First-principles data

Formula & Space group & Case & Functional & Remark & Result & experiment \\
\hline
pyrite-type PtP₂ & - & +3% biaxial strain parallel to (001), zero out-of-plane strain & GGA-PBEsol & - & ε(0) 24 & - \\
C15 MgZn2 & Fd-3m & - & r2SCAN+SOC & - & lowest zone-center optical phonon frequency (negative if imaginary) 85.25 cm^-1 & - \\
BiAs & R3m, No. 160 & - & GGA-PBE & - & ΔHf 0.0 eV/atom & - \\
SnSi₄C₅ & P3m1, No. 156 & +1.5% biaxial strain parallel to (0001), zero out-of-plane strain & GFN1-xTB (tight binding) & - & theoretical bandgap energy 2.1 eV & - \\
Ni₄TiSiO₈ & F4̄3m, No. 216 & - & vdW-DF2 & - & magnetic moment per atom 0.6 Bohr magnetons per atom & - \\
W₂S₃Se & Cm, No. 8 & under biaxial strain of -2% in the (100) plane & PBE+D3(BJ) & - & volume per atom 17 Å³/atom & - \\
B₆N₅P & Cm, No. 8 & +2% biaxial strain parallel to (010), zero out-of-plane strain & r2SCAN meta-GGA & doubtful & hole eff. mass (directional harmonic avg.) 0.317 m_0 & - \\
NbW2Si6 & Fmmm & - & DFT-LDA & - & electronic density of states near the Fermi level (within about 0.2 eV) 0.275 states/eV per atom & - \\
Mg₂ZnO₃ & I4/mmm, No. 139 & under biaxial strain of +1.6% in the (001) plane & GLLB-SC & - & effective mass of electrons 0.35 m_0 & - \\
cubic SrTiO3 & Pm-3m & +1.6% uniaxial strain along [111] & GGA-PBEsol & without LO-TO splitting & highest optical phonon frequency at Γ 535 cm^-1 & unstrained SrTiO3 (cubic perovskite, Pm-3m): highest zone-centre phonon = 546 cm⁻¹ (earlier experimental reports) \\
GeSiO₄ & Cmmm, No. 65 & under biaxial strain of -0.5% in the (100) plane & PET-OMAD-S (machine-learned potential) & - & strain energy 0.892 meV atom⁻¹; mean biaxial stress (tension positive) -3.416 GPa & - \\
SC16 AlAs & - & - & LDA+SOC & doubtful: it includes the strain energy of another functional's geometry & energy difference ΔE with respect to the wurtzite phase 122.4 meV atom⁻¹ & - \\
Mo₂Ti₂CN & Pm, No. 6 & - & MACE-MPA-0 (machine-learned potential) & - & ΔHf -0.7 eV/atom & - \\
NaMgF3 & Pnma & +4.5% uniaxial strain along [100], other dimensions held & HSE03 & - & theoretical Eg (direct) 8.614 eV & - \\
Ba2Ag2CS & P-6m2 & - & PET-OMAD-S (machine-learned potential) & - & compression modulus 54 GPa & - \\
Fe₂Rh₃In & P3̄m1, No. 164 & under biaxial strain of -0.5% in the (112̄0) plane & GGA-PBEsol & - & volume per atom 14 Å³/atom & - \\
TiMo₂N₃ & P6̄m2, No. 187 & - & PET-OMat-S (machine-learned potential) & - & compression modulus 310 GPa & - \\
orthorhombic BaF₂ & Pnma, No. 62 & - & GGA-PBEsol & doubtful & effective mass of electrons 0.79 m_0 & - \\
CoNi4Si10 & R-3m & +0.75% uniaxial strain along [0001] & GGA-PBE & - & unit cell dimension a 3.825 angstrom; unit-cell edge length c 47.26 angstrom; ρ_calc 4.779 g/cm^3; average distance from each atom to its closest neighbor 2.331 angstrom; shortest Ni nearest-neighbour distance 2.337 angstrom; d_max from Ni to its first coordination shell 2.405 angstrom & - \\
Al₃GaP₄ & Cm, No. 8 & - & GW (G0W0 from PBE) & - & theoretical bandgap energy 2.4 eV & - \\
In₄Al₂P₅Sb & Pm, No. 6 & - & GGA-PBEsol & doubtful: the gap is so narrow that the bands may be inverted & effective mass of electrons 0.09 m_0 & - \\
Y₂ScInN₄ & I4̄m2, No. 119 & under biaxial strain of +3% in the (001) plane & GGA-PBE & - & effective mass of electrons 0.35 m_0 & - \\
Sc₄Ru₂InAl & Pmmm, No. 47 & - & GGA-PBE & - & volume per atom 19 Å³/atom & - \\
GeY2Te4 & I-4m2 & - & r2SCAN meta-GGA & - & volume per atom 33 Å³/atom & - \\